Rb₃Ca₂Br₆F in #139; r2SCAN+rVV10; G 9 GPa; Young's modulus E 24 GPa
CdI2-type MgI₂; r2SCAN+rVV10; calculated V(dE_g/dV) 2.18 eV; dE_g/dP -132.6 meV per GPa; calculated dE_g^dir/d ln V -0.18 eV
Na₃Fe₂S₄ in #15; DFT-r2SCAN; net magnetization 0.00 Bohr magnetons per atom
SbCl3 in Pnma; r2SCAN+D4; lattice energy (E_latt) 71.5 kJ/mol
Mo₂TcB₂ in #127; DFT-r2SCAN; calculated electronic band gap 0.00 eV
TcMn₆Ir₆ in #83; DFT-r2SCAN; ρ 14.80 g/cm^3; ΔE vs. competing phases 36 meV per atom; E_coh per atom 5.67 eV per atom; electronic density of states at the Fermi level N(EF) 0.47 per eV per atom
Ba₂CdWO₆ in #12; DFT-HSE06; calculated minimum vertical gap between the valence and conduction bands 4.84 eV; bandgap calculated with spin–orbit coupling (SOC) 4.58 eV; ρ 7.61 g/cm^3; ΔE vs. competing phases -29 meV per atom
UPS in #129; DFT-r2SCAN; ΔE vs. competing phases 12 meV per atom
SmSF in #129; DFT-r2SCAN; atomic volume 17.3 Å³/atom; vs measured: volume = 17.29 Å³/atom (diffraction)
Tl2CaThTe4 in I-42m; r2SCAN+rVV10; atomic volume 33.6 Å³/atom
MnTiF6 in R-3; r2SCAN+U; ρ 3.23 g/cm^3; ΔE vs. competing phases -68 meV per atom; vs measured: MnTiF6 (VF3 type, R-3c): density = 3.09 g/cm³ (powder, X-ray density)
Co₂O₃ in #71, non-spin-polarized; r2SCAN+U; atomic volume 9.0 Å³/atom